Computed values

PtSeTe (P3m1), 2D sheet, 3 layers
functional: DFT-LDA
remark: doubtful
work function: 4.3 eV

CaMnCoP2 (I-4m2), (100) surface, 5.7 Å film
functional: DFT (PBEsol)
remark: doubtful
work function: 4.1 eV

cubic TiC, (001) surface, 8.6 Å film
functional: DFT (PBEsol)
work function: 4.5 eV
experiment: work function 3.8 eV ((001) face, experiment quoted from Oshima et al.)

marcasite FeTe2 (Pnnm), (001) surface, 11.5 Å film
functional: DFT (PBEsol)
remark: doubtful
work function: 4.8 eV